DFT results

The neutral V_P defect (site 2 of 6) in Al2GaIn3P6 (Pm) (supercell of 24 atoms) was studied in PBEsol (remark: doubtful), where its net spin magnetisation per cell equals 0.481 Bohr magnetons and its largest local magnetic moment (spin contribution) equals 0.058 Bohr magnetons.

The neutral V_F defect in a sheet of Br2FY (supercell of 36 atoms) was studied in HSE12s, where its electron affinity equals 3.31 eV.

Within r2SCAN, a neutral Co vacancy (next to 3 Ag, 6 Co and 3 Cu) in Co2Ag2Cu (R3m) (35-atom cell) is found to have an average outward displacement of the defect's nearest neighbors of -0.009 angstrom and a maximum change in position of a host atom of 0.105 angstrom.

Within HSE06, the Na_Ta defect (site 1 of 3) in HfN6Ta3Zr2 (P3m1) (sublattice concentration 1/12) is found to have an electronic density of states near the Fermi level (within about 0.4 eV) of 0.198 states/eV per atom.

Within r2SCAN, the (110) surface of LiCl (P42/mnm) (11.6 Å film) is found to have a specific surface energy of 0.56 J m⁻².

The neutral V_Pd defect in Al3Co2Pd (P4/mmm) (24-atom supercell, elemental reference states) was studied in MACE-MPA-0 (machine-learned potential) (remark: doubtful: it relaxed to a cell whose proportions differ from the given one's by over 8%), where its formation energy equals 1.74 eV.

Within PET-OMAD-S (machine-learned potential), Ba6Se5 (C2/m) is found to have a Debye temperature from elastic constants of 188.0 K.

Experiment gives PdTi (Pm-3m) a volume of 16.08 Å³/atom (diffraction). Within EAM (force field), B19′ PdTi (remark: doubtful) is found to have a volume per atom of 16.6 Å^3/atom.